Simulation summary

According to PET-OMAD-S (machine-learned potential), BaAu5 in P6/mmm (ε_[1-100] = +4.5%, uniaxial) has a V/N of 21.7 Å3/atom. When unstrained BaAu5 (P6/mmm) is measured, the volume is 21.23 Å³/atom (diffraction).
According to PBEsol, BaCaTi2O6 in Amm2 has an electron band mass of 0.68 m_0.